## Ge₂Bi₂S₂Te₃ in R3m, -1.6% biaxial strain in the (0001) plane
r²SCAN+rVV10 results
volume: 27.9 Å³ per atom

## Ti2SSe3 in Pmm2
rVV10 results
volume: 22.1 Å³ per atom

## CuPt-ordered InAs₀.₅Sb₀.₅, at 2 GPa
MACE-MPA-0 (machine-learned potential) results
volume: 31.6 Å³ per atom

## ordered Cd₀.₅Hg₀.₅Te in P4/mmm
HSE06 results
volume: 28.0 Å³ per atom

## B20 CoSi in P2₁3, +1% uniaxial strain along [111]
GFN1-xTB (tight binding) results
volume: 11.5 Å³ per atom

## PdFe₄Co₄Ni in P4mm
PBEsol results
volume: 11.3 Å³ per atom

## CV₂ in P3̄m1, +2.4% uniaxial strain along [0001]
HISS results
volume: 10.5 Å³ per atom
observed: unstrained CV2 (Pbcn): volume 10.99 Å³/atom (diffraction)

## ordered Cd₀.₈Mg₀.₂S₀.₈Te₀.₂ in Imm2
PET-OMAD-S (machine-learned potential) results
volume: 26.0 Å³ per atom

## Co₈Mn₃AlGa₄ in Pm3̄m
SevenNet-0 (machine-learned potential) results
volume: 11.8 Å³ per atom

## RhIn₃ in P4₂/mnm, at 4 GPa
PET-OMat-S (machine-learned potential) results
volume: 21.9 Å³ per atom

## SrSnOSe₂ in P2₁2₁2₁
MACE-MPA-0 (machine-learned potential) results
volume: 27.3 Å³ per atom

## Hf₄Ni₃ in P6/mmm
MACE-MPA-0 (machine-learned potential) results
volume: 16.8 Å³ per atom

## NbO₂ in I4₁/amd
PBEsol results
volume: 11.6 Å³ per atom
observed: NbO2 (I41/a): volume 11.71 Å³/atom (diffraction)

## CuMnO₂ in P1̄
r2SCAN results
volume: 11.5 Å³ per atom
observed: CuMnO2 (C2/m): volume 11.38 Å³/atom (diffraction)

## RbLiMgSe2 in I-4m2
SevenNet-0 (machine-learned potential) results
volume: 27.1 Å³ per atom

## Ga₂Al₃NP₄ in R3m
HSE06 results
volume: 18.3 Å³ per atom

## double perovskite Sr₂AlTaO₆ in Fm3̄m, -1% uniaxial strain along [110]
r2SCAN results
volume: 11.8 Å³ per atom

## Mn₃PtPdNi₇ in Pmmm, at 3 GPa
SOGGA results
volume: 11.4 Å³ per atom

## In₃Se₃S in R3̄m
PBEsol results
volume: 26.3 Å³ per atom

## PbGe₇SeTe₇ in Cm, -1.5% uniaxial strain along [100]
PBEsol results
volume: 26.5 Å³ per atom

## CrWO3 in R-3c
PBEsol results
volume: 11.0 Å³ per atom

## Mo₃Au₅ in Cmmm, at 6 GPa
r2SCAN results
volume: 16.3 Å³ per atom

## C₆H₆IP in P2₁/m, -1.6% uniaxial strain along [010]
optB88-vdW results
volume: 12.7 Å³ per atom

## TlSe-type In₀.₅Ga₀.₅Se in I4/mcm, started as I4cm
MACE-MPA-0 (machine-learned potential) results
volume: 28.4 Å³ per atom